First-principles data

Hf3CN2 (P-3m1), +2% uniaxial strain along [0001]; PET-OMat-S (machine-learned potential); mean atomic volume: 12.1 Å³/atom
4H-silicon carbide (P6₃mc, hexagonal), +2.4% strain applied along the [11̄00] axis; GFN1-xTB (tight binding); mean atomic volume: 11.5 Å³/atom [expt.: unstrained SiC (R3m): volume 10.33 Å³/atom (diffraction)]